Nb2Ti2CN3 [Pm], on the lattice of Nb2W2CN3
functional: r2SCAN+D3(BJ)-ATM
net moment: 0.26 μB/atom

CaMgGe [Pnma, #62]
functional: PET-OMAD-S (machine-learned potential)
volume: 22.7 Å³/atom

KRbLaYTe4 [P2/m], +1.6% biaxial strain in the (001) plane, other dimensions held
functional: SOGGA
remark: without LO-TO splitting
top optical phonon: 159 cm-1

SnSi3 [R-3m], -1.5% biaxial strain in the (0001) plane
functional: r2SCAN
lowest optical phonon at the zone centre (negative if imaginary): 52.12 cm⁻¹

MoFe3Si2 [P4/mmm], +1.6% uniaxial strain along [001], other dimensions held
functional: HISS
lowest optical phonon at the zone centre (negative if imaginary): 142.1 cm⁻¹

PtPd3 [P-6m2, #187]
functional: WC
density of states within about 0.2 eV of the Fermi level: 2.190 states/eV per atom
mean Fermi velocity: 2.518 10⁵ m/s

SrBiO3 [R-3]
functional: PBEsol+D3(BJ)
volume: 15.7 Å³/atom
experimental value: SrBiO3 (P21/c): volume = 15.38 Å³/atom (diffraction)

Hg4Be3Se2Te5 [R3m, #160]
functional: HSE06
volume: 27.9 Å³/atom

AuGa5Te8 [P-42m, #111]
functional: PBEsol
remark: doubtful
lattice thermal conductivity along the c axis at 300 K: 0.996 W/(m K)
mean lattice thermal conductivity at 300 K with a single isotope of each element: 1.720 W/(m K)

ScVB4 [P6/mmm, #191]
functional: r2SCAN
remark: without LO-TO splitting
top optical phonon: 854 cm-1

ordered Hf0.5Zr1.5Ni [P4mm, #99]
functional: mBEEF
density of states within about 0.2 eV of the Fermi level: 0.859 states/eV per atom

Ta2VMo3 [P4/mmm, #123]
functional: LAK
theoretical band gap: 0.00 eV

YNi3Cu2 [P6/mmm, #191]
functional: LDA
volume: 13.0 Å³/atom

Cs2KInBr4 [P2/m], at 3 GPa
functional: PET-OMAD-S (machine-learned potential)
volume: 34.8 Å³/atom

La4Te2Se2HF3 [Cm, #8]
functional: PET-MAD-S 1.6 (machine-learned potential)
volume: 22.6 Å³/atom

Li2HgSnSeTe3 [Cm], +0.8% uniaxial strain along [010]
functional: r2SCAN
energy relative to the unstrained cell: 0.254 meV/atom
uniaxial stress, positive in tension: 0.328 GPa

Ta4Au [I4/m, #87]
functional: r2SCAN
lattice constant a: 7.151 Å
lattice constant c: 3.491 Å
density: 17.13 g/cm³
mean distance to the nearest neighbour: 2.834 Å
shortest distance from Au to its first shell of neighbours: 2.896 Å
longest distance from Au to its first shell of neighbours: 3.491 Å

CaCuTeF [P4/nmm, #129], -1.5% (001) biaxial strain
functional: LDA
volume: 17.6 Å³/atom

Ta2ZrCN2 [P3m1, #156]
functional: TPSS
density of states within about 0.2 eV of the Fermi level: 0.396 states/eV per atom

ZrSc [Pmma], 1 + 1 superlattice
functional: HISS
volume: 24.2 Å³/atom

LaSc2In3 [P4/mmm], on the lattice of LaY2In3
functional: PBEsol
lowest optical phonon at the zone centre (negative if imaginary): 59.27 cm⁻¹

Y2ZnAl [Amm2, #38]
functional: WC
remark: doubtful: it includes the strain energy of another functional's geometry
energy relative to the Fm-3m structure: 42.99 meV/atom

wurtzite ZnTe [P63mc], +3% biaxial strain in the (11-20) plane
functional: WC
volume: 28.8 Å³/atom
experimental value: unstrained ZnTe (P63mc): volume = 27.59 Å³/atom (diffraction)

FrCs2I3Br6 [C2/m, #12]
functional: PBEsol
remark: without LO-TO splitting
top optical phonon: 180 cm-1